Ba3Pd2Zn2 intermetallic (space group Immm) / PET-OMat-S (machine-learned potential) / mean atomic volume 31.0 Å³ per atom
Cd2HgZn2Te5 (space group R3m), R3m order with 40% unlike pairs / GGA-PBEsol / mean atomic volume 31.7 Å³ per atom
TiV3Co8 (space group P-4m2) / r²SCAN / mean atomic volume 12.0 Å³ per atom
lead molybdenum tungsten oxide (Pb2MoWO8) (space group I-4) / HSE / mean atomic volume 15.2 Å³ per atom
KInSe2 (space group R-3m) / SevenNet-l3i5 (machine-learned potential) / mean atomic volume 28.2 Å³ per atom [lab value: KInSe2 (C2/c): volume 31.17 Å³/atom (diffraction)]
sodium barium tantalum oxide (NaBa3Ta2O9) (space group P-3m1) / GGA-PBEsol / mean atomic volume 14.4 Å³ per atom
Li10SnP2S12 (space group P4_2mc) / MACE-MPA-0 (machine-learned potential) / mean atomic volume 20.2 Å³ per atom
Pb2STe (space group P4/mmm) / DFT-LDA / mean atomic volume 29.2 Å³ per atom
Sc4CoPd2Zn intermetallic (space group R-3m) / HSE / mean atomic volume 17.5 Å³ per atom
PdCo4Ag intermetallic (space group F-43m) / GGA-PBEsol / mean atomic volume 12.3 Å³ per atom
CoAl2Ga2 intermetallic (space group C2/m) / GGA-PBEsol / mean atomic volume 15.2 Å³ per atom
lead cadmium telluride (Pb3Cd2Te5) (space group R-3m) / PET-MAD-S 1.6 (machine-learned potential) / mean atomic volume 32.2 Å³ per atom
zirconium vanadium telluride (ZrV2Te4) (space group C2/m) / PET-OMat-S (machine-learned potential) / mean atomic volume 26.3 Å³ per atom
hafnium molybdenum nitride (Hf3MoN3) (space group R3m), under an applied pressure of 6 GPa / PET-MAD-S 1.6 (machine-learned potential) / mean atomic volume 12.2 Å³ per atom
Lu2SnSe (space group R-3m) / GGA-PBEsol / mean atomic volume 24.4 Å³ per atom
calcium magnesium titanium oxide (CaMgTi4O10) (space group Amm2) / HSE / mean atomic volume 13.9 Å³ per atom